Computed values

compound & space group & system & method & cell volume per atom [Å³ per atom] & experiment \\
\hline
trigonal MgTlBiCl6 & P312 & - & DFT (PBEsol) & 30.2 & - \\
tetragonal Mg2Y3Sc & P4/mmm & - & DFT (r2SCAN) & 28.3 & - \\
YNiHgGe2 & I-4m2 & +2.25% biaxial strain in the (001) plane & r2SCAN-L & 19.3 & - \\
monoclinic Ag2HgGeS3Se & Cm & - & DFT (r2SCAN) & 23.9 & - \\
scrutinyite-type tin dioxide & - & +2.4% (001) biaxial strain & BLYP & 13.1 & unstrained SnO2 (P42/mnm): volume 11.91 Å³/atom (diffraction) \\
In3AsSb2 & Imm2 & - & PET-MAD-S 1.6 (machine-learned potential) & 32.6 & - \\
RuN2 & Pnnm & at 9 GPa & PET-OMAD-S (machine-learned potential) & 8.5 & - \\
W8Al3B & P422 & - & MS1 & 14.4 & - \\
PbSnTe2 & R3m & - & r2SCAN+rVV10 & 34.1 & - \\
monoclinic Li5TlO4 & P2/m & - & hybrid DFT (HSE06) & 9.6 & Li5TlO4 (P42/nmc): volume 10.34 Å³/atom (diffraction) \\
trigonal Pb2HgSSe2 & P3m1 & - & hybrid DFT (HSE06) & 34.7 & - \\
tetragonal BeCu2Br4 & I-42m & - & DFT (PBEsol) & 22.9 & - \\